Q: What does HSE06 + spin-orbit coupling give for mobile electrons in Ca6TiO8 [No. 225]?
A: The thermopower at 300 K for a doping level of 1e+18 cm⁻³ is -652 uV/K, the thermopower at 300 K for a doping level of 1e+19 cm⁻³ is -455 uV/K, the thermopower at 300 K for a doping level of 1e+20 cm⁻³ is -262 uV/K and the thermopower at 300 K for a doping level of 1e+21 cm⁻³ is -102 uV/K.

Q: What does r²SCAN give for Ba4Sn3O10 [No. 139]?
A: The pressure coefficient of the highest-frequency mode is 7.5 cm-1/GPa, the mode Grüneisen parameter of the highest-frequency phonon is 1.46, the minimum of −∂ln ωi/∂ln V over modes with ωi ≥ 50 cm-1 is 0.3 and the K is 133 GPa.

Q: What does r²SCAN give for half-Heusler ZrNiSn [F-43m]?
A: The Zr root mean square displacement (1D RMSD) at 298 K is 0.064 Å, the Ni root mean square displacement (1D RMSD) at 298 K is 0.068 Å and the Sn root mean square displacement (1D RMSD) at 298 K is 0.065 Å.

Q: What does HSE06 + spin-orbit coupling give for mobile electrons in AgAlGeSe4 [No. 82]?
A: The thermopower at 300 K for a doping level of 1e+18 cm⁻³ is -442 uV/K, the thermopower at 300 K for a doping level of 1e+19 cm⁻³ is -249 uV/K, the thermopower at 300 K for a doping level of 1e+20 cm⁻³ is -92 uV/K and the thermopower at 300 K for a doping level of 1e+21 cm⁻³ is -44 uV/K.

Q: What does r²SCAN+U give for CuCo2(PO4)2 [No. 2] (for T = 600 K)?
A: The lattice thermal conductivity along the a axis within a single 100 nm grain is 3.8 W m-1 K-1, the b-axis lattice thermal conductivity of a single 100 nm grain is 3.5 W m-1 K-1 and the phonon thermal conductivity in the c direction inside one 100 nm grain is 3.1 W m-1 K-1.

Task: estimate the r²SCAN+U result for Fe(TeO3)F [P21/c] (at 600 K).
Answer: lattice thermal conductivity along the a axis 2.7 W m-1 K-1, κL along b 2.2 W m-1 K-1 and c-axis phonon thermal conductivity kph 2.8 W m-1 K-1

Task: estimate the r²SCAN result for Zr2Te [No. 62].
Answer: average second-order on-site IFC of Zr atoms 132 N/m and average second-order on-site IFC of Te atoms 168 N/m

Task: estimate the r²SCAN result for Co2VGa [No. 225] (remark: without LO-TO splitting).
Answer: highest phonon wavenumber at q = 0 (without LO–TO splitting) 246 cm^-1

Q: What does HSE06 + spin-orbit coupling give for holes in TiNiGe [Pnma]?
A: The max. power factor/τ (T = 300 K) is 7.7 ×10¹⁰ W/(m K² s), the max. power factor/τ (T = 600 K) is 11 ×10¹⁰ W/(m K² s) and the max. power factor/τ (T = 900 K) is 8.0 ×10¹⁰ W/(m K² s).

Q: What does HSE06 + spin-orbit coupling give for Ca2AgScTe4 [No. 10]?
A: The ratio of electrical conductivity to relaxation time along the highest-conductivity axis at 600 K without doping is 0.0060 ×10¹⁸ per Ω m s, the ratio of electrical conductivity to relaxation time along the highest-conductivity axis at 900 K without doping is 0.13 ×10¹⁸ per Ω m s, the relaxation-time-normalized conductivity at 600 K (undoped, second-highest principal value) is 0.0030 ×10¹⁸ per Ω m s, the relaxation-time-normalized conductivity at 900 K (undoped, second-highest principal value) is 0.065 ×10¹⁸ per Ω m s, the undoped electrical conductivity over relaxation time along the third principal axis at 600 K is 0.00063 ×10¹⁸ per Ω m s and the undoped electrical conductivity over relaxation time along the third principal axis at 900 K is 0.013 ×10¹⁸ per Ω m s.

Task: estimate the r²SCAN result for H-type La2Si2O7 [No. 2] (for T = 600 K).
Answer: cubic force at classical thermal amplitudes (% of harmonic) 19, 4ph percentage of the scattering rate of heat-carrying modes 14 and percentage contribution of tunneling to thermal conductivity 43

Q: What does HSE06 give for In2SeS2 [No. 109]?
A: The optical dielectric constant is 4.65, the n is 2.16, the birefringence is 0.048, the reflectivity below the band gap is 0.134 and the αe is 19.8 Å³ per formula unit.

Q: What does r²SCAN give for Ta3B4 [No. 71] (for T = 600 K)?
A: The median mean free path Λ of thermal energy carriers is 52 nm, the κ-weighted median phonon speed is 3.1 km/s and the median relaxation time of heat-carrying phonons is 17 ps.

Q: What does r²SCAN give for type-IV clathrate Si [P6/mmm] (at 300 K)?
A: The lattice thermal conductivity along the a axis is 49 W m-1 K-1, the κL along b is 49 W m-1 K-1 and the c-axis phonon thermal conductivity kph is 50 W m-1 K-1.
Experiment gives Si (Fd-3m) a thermal conductivity of 157 W/(m K) (intrinsic, pure). Experiment gives Si (cubic, Fd-3m) a thermal conductivity of 149 W/(m K) (single crystal).

Task: estimate the r²SCAN + spin-orbit coupling result for holes in ilmenite AgSbO3 [No. 148] (remark: The undoped crystal's own electrons and holes change the coefficient by 10 μV/K or more up to 10¹⁹ per cm³ at 600 K and up to 10²⁰ at 900 K, and the second set's often at heavier doping and lower temperature too. Those values, of which some even have their sign reversed, hang on the gap, and on giving electrons and holes the same relaxation time. r2SCAN usually makes a gap too narrow. HSE06 gives these bands a gap of 1.79 eV).
Answer: thermopower at 900 K for a doping level of 1e+18 cm⁻³ -269 uV/K, thermopower at 900 K for a doping level of 1e+19 cm⁻³ -92 uV/K, thermopower at 900 K for a doping level of 1e+20 cm⁻³ 420 uV/K and thermopower at 900 K for a doping level of 1e+21 cm⁻³ 252 uV/K

Q: What does r²SCAN give for tetragonal YSi2?
A: The V/N is 19.2 Å3/atom.
In the lab, YSi2 (P6/mmm) shows a volume of 17.71 Å³/atom (diffraction).

Task: estimate the r²SCAN result for titanite-type CaAlSiO4F.
Answer: average Ca vibrational frequency ωav 224 cm^-1, average Al vibrational frequency ωav 436 cm^-1, average Si vibrational frequency ωav 595 cm^-1, average O vibrational frequency ωav 512 cm^-1 and average F vibrational frequency ωav 384 cm^-1

Task: estimate the r²SCAN + spin-orbit coupling result for holes in TiSnO4 [I-4m2].
Answer: thermopower at 300 K for a doping level of 1e+18 cm⁻³ 751 uV/K, thermopower at 300 K for a doping level of 1e+19 cm⁻³ 553 uV/K, thermopower at 300 K for a doping level of 1e+20 cm⁻³ 355 uV/K and thermopower at 300 K for a doping level of 1e+21 cm⁻³ 163 uV/K

Task: estimate the r²SCAN result for ZnBeS2 [Pna21].
Answer: Zn root mean square displacement (1D RMSD) at 298 K 0.092 Å, Be root mean square displacement (1D RMSD) at 298 K 0.090 Å and S root mean square displacement (1D RMSD) at 298 K 0.078 Å

Q: What does HSE06 + spin-orbit coupling give for mobile electrons in Mg2SiO4 [No. 227]?
A: The thermopower at 900 K for a doping level of 1e+18 cm⁻³ is -518 uV/K, the thermopower at 900 K for a doping level of 1e+19 cm⁻³ is -322 uV/K and the thermopower at 900 K for a doping level of 1e+20 cm⁻³ is -143 uV/K.

Q: What does HSE06 give for the Al 2p3/2 photoelectron line of dehydroxylated pyrophyllite (Al2Si4O11)?
A: The binding energy below the valence band edge is 71.70 eV.

Task: estimate the r²SCAN result for nowackiite (Cu6Zn3As4S12).
Answer: electron–LO-phonon coupling constant αe 0.359, conduction-band polaron binding energy 12 meV, electron polaron effective mass 0.66 mₑ, hole Fröhlich coupling constant 0.373, hole polaron binding energy 13 meV and hole polaron effective mass 0.75 mₑ

Q: What does r²SCAN give for CdSiAsP [No. 9] (for T = 300 K)?
A: The lattice thermal conductivity along the a axis is 10 W m-1 K-1, the κL along b is 8.6 W m-1 K-1 and the c-axis phonon thermal conductivity kph is 10 W m-1 K-1.

Q: What does r²SCAN give for La3Pd4Si4 [No. 71]?
A: The resistivity ρ at 300 K is 69.0 μΩ·cm.

Task: estimate the r²SCAN+U result for 6H-A Ba3NiSb2O9 (for T = 300 K).
Answer: phonon frequency below which 50% of the heat is carried 60 cm^-1 and phonon frequency below which 90% of the heat is carried 279 cm^-1

Q: What does r²SCAN and r²SCAN+rVV10 give for MoSe2 [No. 187] (remark: signs depend on the cell's orientation)?
A: The r22 (electronic contribution) is -0.08 pm/V.

Task: estimate the r²SCAN+rVV10 result for CrTeSe4 [No. 12] (remark: may be too low, without LO-TO splitting).
Answer: largest phonon frequency in the Brillouin zone 280 cm^-1

Q: What does r²SCAN give for CaHf(AsO4)2 [No. 119] (for T = 600 K)?
A: The cutoff frequency for 50% of the phonon heat transport in 100 nm grains is 81 cm^-1 and the cutoff frequency for 90% of the phonon heat transport in 100 nm grains is 275 cm^-1.

Task: estimate the r²SCAN+rVV10 and r²SCAN result for ZnIn2Se2S2 [No. 5] (remark: signs depend on the cell's orientation).
Answer: e14 component of the piezoelectric stress tensor -0.05 C m⁻², e16 component of the piezoelectric stress tensor -0.25 C m⁻², e21 component of the piezoelectric stress tensor -0.32 C m⁻², e22 component of the piezoelectric stress tensor -0.03 C m⁻², e23 component of the piezoelectric stress tensor 0.26 C m⁻² and e25 component of the piezoelectric stress tensor -0.03 C m⁻²

Task: estimate the r²SCAN+U result for NiIn2GeO6 [No. 146].
Answer: largest phonon frequency in the Brillouin zone 677 cm^-1, highest zone-center longitudinal optical phonon frequency 671 cm^-1, average phonon wavenumber 361 cm^-1, Debye temperature from the mean lattice vibrational frequency 693 K, largest phonon band gap 11 cm^-1 and zero-point vibrational energy (ZPVE) 67.2 meV per atom

Q: What does r²SCAN+U give for Y2Co(SO4)2(TeO3)2 [No. 2]?
A: The largest phonon frequency in the Brillouin zone is 1222 cm^-1, the highest zone-center longitudinal optical phonon frequency is 1221 cm^-1, the average phonon wavenumber is 428 cm^-1, the Debye temperature from the mean lattice vibrational frequency is 820 K, the largest phonon band gap is 210 cm^-1 and the zero-point vibrational energy (ZPVE) is 79.5 meV per atom.

Task: estimate the r²SCAN result for Na3Y(BO3)2 [No. 14].
Answer: strongest infrared line wavenumber 1213 cm^-1, intensity of the strongest IR band 1616 km/mol, total infrared intensity 7492 km/mol and highest polar LO phonon frequency 1420 cm^-1